Cu2Ca3O4Cl2 (I4/mmm, no. 139), +1% biaxial strain in the (001) plane by GGA-PBEsol -> calculated band gap 0.00 eV; vs lab value: unstrained Cu2Ca3O4Cl2 (I4/mmm): band gap = 1.4 eV (single crystal, 77 K, scanning tunnelling spectroscopy)
ordered Hf0.75Zr0.25Se2 (I-42m, no. 121) by HSE06@PBE -> calculated band gap 1.54 eV
ordered Ga0.75Al0.25P (P3m1, no. 156) by PBE+D3 -> calculated band gap 1.47 eV
ZrHfPb2O6 (R3m, no. 160), at 6 GPa by HSE06@PBE -> calculated band gap 3.99 eV
ordered InSe0.5S0.5 (R3m, no. 160), +1.5% uniaxial strain along [0001] by DFT-LDA -> calculated band gap 0.50 eV
PtHfSe4 (P2/m, no. 10) by HSE06 hybrid DFT -> calculated band gap 0.52 eV
InS (P-6m2, no. 187), on the lattice of InSe by HSE06@PBE -> calculated band gap 1.03 eV; vs lab value: unstrained InS (β, orthorhombic, Pnnm): band gap = 2.07 eV (indirect)
ordered Mg0.5Zn0.5Se (P3m1, no. 156), P3m1 order with 12% unlike pairs by HSE06@PBE -> calculated band gap 2.78 eV